DFT results

Compound, Symmetry, Case, Functional, Calculated lowest direct bandgap [eV], experiment
rhombohedral Bi1 S1 Sb3 Te5, R3m, -, DD-r2SCANH, 0.544, -
rutile SnO2, -, under +2.4% shear between [001] and [110], LDA (VWN), 1.027, "unstrained SnO2 (rutile, P42/mnm): band gap = 3.8 eV (powder, UV-vis-NIR diffuse reflectance)"
Ba2Bi2O2S3, C2/m, -1.5% biaxial strain in the (100) plane, HSE06, 2.411, -
tetragonal scheelite BiVO4, -, "(001) biaxial strain, ε = +1%", evGW@r2SCAN, 4.165, -